DFT results

crystal & space group & functional & volume per atom [A^3/atom] & experiment \\
\hline
tavorite-type LiAl(PO4)F & - & DFT-r2SCAN & 9.9 & - \\
tetragonal pentamolybdenum trisilicide & - & DFT-r2SCAN & 14.2 & volume = 14.17 Å³/atom (diffraction) \\
W3Os & Pm-3n, No. 223 & DFT-r2SCAN & 15.6 & - \\
Mn2BeSi3 & I41md, No. 109 & DFT-r2SCAN & 10.5 & - \\
PbSe (lead selenide) & R-3, No. 148 & r²SCAN+rVV10 & 31.4 & PbSe (Fm-3m): volume = 28.45 Å³/atom (120 K, diffraction) \\
LiCaFeF6 & P1 & DFT-r2SCAN & 12.8 & - \\
W3BC4 & R3m, No. 160 & DFT-PBE & 9.8 & - \\
Mg2Cu3Al & R-3m, No. 166 & DFT-r2SCAN & 14.7 & - \\
EuV2Os4Si2 & I4/mmm, No. 139 & DFT-r2SCAN & 15.7 & - \\
SrAl2O(BO3)2 & R32 & r²SCAN+rVV10 & 13.8 & volume = 13.84 Å³/atom (diffraction) \\
U3Cu4P4N2 & I4/mmm, No. 139 & DFT-r2SCAN & 14.9 & - \\
LiPd2Cu & Fm-3m, No. 225 & DFT-PBE & 13.6 & - \\